Calculated properties

[r2SCAN] TiHfZn4 (space group F-43m) (remark: doubtful): max. atomic spin moment ms = 1.532 μ_B
[AM05] Mn3HgTe4 (space group R3m) (remark: not the ground state): max. atomic spin moment ms = 4.337 μ_B
[r2SCAN] FeC2N2SeS (space group Cm) (remark: not the ground state): max. atomic spin moment ms = 3.376 μ_B
[EV93] cobalt(II) metaphosphate (space group P-31m), lattice fixed to that of CoAs2O6: max. atomic spin moment ms = 2.704 μ_B
[M08-SO] LiRuCl6 (space group P-1): max. atomic spin moment ms = 2.497 μ_B
[OFR2] Na2AuCoO4 (space group Cm), +1.5% biaxial strain in the (100) plane: max. atomic spin moment ms = 1.564 μ_B
[r2SCAN] spinel nickel orthogermanate, under an applied pressure of 16 GPa: max. atomic spin moment ms = 1.662 μ_B; vs experiment: Ni2GeO4 (spinel, Fd-3m) at ambient pressure: ordered moment 2.2 μB (for Ni, neutron diffraction)
[PBEsol+SOC] CoZrF6 (space group R-3) (remark: doubtful: the run may have ended in a false, metastable or unconverged electronic or spin state): max. atomic spin moment ms = 2.697 μ_B, maximum magnitude of the site-projected orbital moment = 0.349 μ_B
[HSE06] VFeF6 (space group R-3), +2% (0001) biaxial strain: max. atomic spin moment ms = 4.277 μ_B
[HSE06] InCrO2 (space group R-3m), +0.5% (11-20) biaxial strain: max. atomic spin moment ms = 2.639 μ_B, ΔE vs. the undeformed cell = 0.772 meV atom⁻¹, average in-plane stress (σxx + σyy)/2 (tensile > 0) = 1.912 GPa
[HSE06+D3(BJ)] CuBrCl (space group P2_1/m), lattice fixed to that of AgBrCl: max. atomic spin moment ms = 0.589 μ_B
[RS-DDH] copper(II) metasilicate (space group Pmma) (remark: not the ground state): max. atomic spin moment ms = 0.779 μ_B
[HSE06] paramontroseite VO2 (space group Pnma), +2% biaxial strain in the (001) plane: max. atomic spin moment ms = 0.897 μ_B, ΔE vs. the undeformed cell = 7.724 meV atom⁻¹, average in-plane stress (σxx + σyy)/2 (tensile > 0) = 5.973 GPa
[rVV10] NiC2N2SeS (space group Cm), +1.5% uniaxial strain parallel to [010]: max. atomic spin moment ms = 1.305 μ_B, ΔE vs. the undeformed cell = 0.407 meV atom⁻¹, longitudinal stress in uniaxial tension (+) or compression (−) = 0.511 GPa
[r2SCAN] NiCrF6 (space group R-3): max. atomic spin moment ms = 1.824 μ_B
[sX-LDA] α-oxygen (space group C2/m), under an applied pressure of 4.5 GPa: max. atomic spin moment ms = 0.886 μ_B
[r2SCAN] Co3Ge (space group Pm-3m): max. atomic spin moment ms = 1.694 μ_B
[HSE06] Eu4SeTe3 (space group R-3m): max. atomic spin moment ms = 6.960 μ_B
[AM05] LiNiBr4 (space group I-4): max. atomic spin moment ms = 1.506 μ_B
[r2SCAN] VGaFe2 (space group P4/mmm), lattice fixed to that of VGaRu2 (remark: doubtful): max. atomic spin moment ms = 2.586 μ_B
[PBEsol] chalcopyrite AgFeSe2 (space group I-42d): max. atomic spin moment ms = 2.979 μ_B
[PBEsol+SOC] ErFe2Si2 (space group I4/mmm), +1% (001) biaxial strain: max. atomic spin moment ms = 2.451 μ_B, maximum magnitude of the site-projected orbital moment = 3.287 μ_B
[r2SCAN+rVV10] Cs2NiO2 (space group I4/mmm): max. atomic spin moment ms = 1.310 μ_B
[WC+U] La2TiInO6 (space group R-3): max. atomic spin moment ms = 0.639 μ_B
[MS1] Cs2NiBr5 (space group I4mm): max. atomic spin moment ms = 0.943 μ_B
[PBEsol+U] manganese monosulfide (space group Cmc2_1): max. atomic spin moment ms = 4.500 μ_B; vs experiment: MnS (α, Fm-3m): ordered moment 5 μB (for Mn, low temperature, neutron diffraction)
[r2SCAN] ErOF (space group R-3m): max. atomic spin moment ms = 2.953 μ_B
[mBJ] Cs2MoOF5 (space group I4mm), -2.4% biaxial strain in the (001) plane: max. atomic spin moment ms = 0.936 μ_B
[LAK] LiFeI4 (space group I-4) (remark: not the ground state): max. atomic spin moment ms = 3.762 μ_B
[r2SCAN+rVV10] AcCuF6 (space group C2/m), under an applied pressure of 2.5 GPa: max. atomic spin moment ms = 1.237 μ_B
[HSE06] TiNiIrSn (space group I-4m2), on the lattice of TiIrRhSn: max. atomic spin moment ms = 0.799 μ_B
[Hartree-Fock] Ni2SiO4 (space group Fd-3m), -1.6% biaxial strain in the (110) plane: max. atomic spin moment ms = 1.899 μ_B, ΔE vs. the undeformed cell = 6.855 meV atom⁻¹, average in-plane stress (σxx + σyy)/2 (tensile > 0) = -7.292 GPa; vs experiment: unstrained Ni2SiO4 (Pnma): ordered moment 2.03 μB (for Ni, 2 K, neutron powder diffraction)